Simulation summary

Q: What does MACE-MPA-0 (machine-learned potential) give for IrPtAg2Al4 (#99) (ε_[100] = +3%, uniaxial)?
A: The volume per atom is 15 Å³ per atom.

Task: estimate the PBEsol result for RuPdSb (F-43m).
Answer: volume per atom 18 Å³ per atom

Task: estimate the r2SCAN result for Ta4W2Mo3 (P-3m1).
Answer: volume per atom 17 Å³ per atom

Task: estimate the PBEsol result for Ag2AlGaO4 (#12).
Answer: volume per atom 11 Å³ per atom

Task: estimate the r2SCAN result for MgCdCu3Al (P63mc).
Answer: volume per atom 15 Å³ per atom

Q: What does r2SCAN give for In7Te (#225) (ε_[111] = +1.6%, uniaxial) (remark: doubtful: the k-mesh, or the interpolation on it, may be too coarse)?
A: The volume per atom is 28 Å³ per atom.

Q: What does r2SCAN give for Sc5AlGaN7 (R3m)?
A: The volume per atom is 11 Å³ per atom.

Q: What does rev-vdW-DF2 give for BaB2F8 (#164)?
A: The volume per atom is 14 Å³ per atom.
Experiment gives BaB2F8 (C2/m) a volume of 12.61 Å³/atom (200 K, diffraction).

Task: estimate the r2SCAN result for MgSnZn2O4 (#10).
Answer: volume per atom 12 Å³ per atom

Q: What does rev-vdW-DF2 give for scandium(III) telluride (#42)?
A: The volume per atom is 30 Å³ per atom.
When Sc2Te3 (Fddd) is measured, the volume is 29.41 Å³/atom (298 K, diffraction).

Q: What does MACE-MPA-0 (machine-learned potential) give for W2CrMn (#225)?
A: The volume per atom is 14 Å³ per atom.

Task: estimate the PBEsol result for Cs2TeO2F4 (I4/mmm).
Answer: volume per atom 21 Å³ per atom

Task: estimate the HSE06 result for Ti4CrMoNi2 (#123).
Answer: volume per atom 14 Å³ per atom

Q: What does BEEF-vdW give for BaAgPb6 (#123)?
A: The volume per atom is 36 Å³ per atom.

Task: estimate the rVV10 result for C20F18 (#5).
Answer: volume per atom 11 Å³ per atom

Q: What does PET-OMAD-S (machine-learned potential) give for Cs2NiTeO6 (#164)?
A: The volume per atom is 18 Å³ per atom.

Q: What does MACE-MPA-0+D3(BJ) (machine-learned potential) give for Ba4ZrSn2RuO12 (R-3m)?
A: The volume per atom is 15 Å³ per atom.

Q: What does SevenNet-0 (machine-learned potential) give for Zn2Gd (#227) (remark: not the ground state)?
A: The volume per atom is 20 Å³ per atom.

Task: estimate the PBEsol result for Cd3Zn2Te4Se (#8) (external pressure of 6 GPa).
Answer: volume per atom 27 Å³ per atom

Q: What does BEEF-vdW give for vanadium ditelluride (#186) (remark: doubtful)?
A: The volume per atom is 28 Å³ per atom.
In the lab, VTe2 (C2/m) shows a volume of 24.47 Å³/atom (diffraction).

Q: What does PBEsol give for Fe5Si (#189) (under biaxial strain of +0.5% in the (0001) plane)?
A: The volume per atom is 10 Å³ per atom.

Task: estimate the SevenNet-l3i5 (machine-learned potential) result for ScInS2 (R3m).
Answer: volume per atom 23 Å³ per atom

Q: What does r2SCAN give for SnHg3S4 (P-43m) (+2% biaxial strain in the (001) plane)?
A: The volume per atom is 28 Å³ per atom.

Q: What does r2SCAN give for Li2O (P42/mnm)?
A: The volume per atom is 9 Å³ per atom.
Experiment gives Li2O (Fm-3m) a volume of 8.22 Å³/atom (diffraction).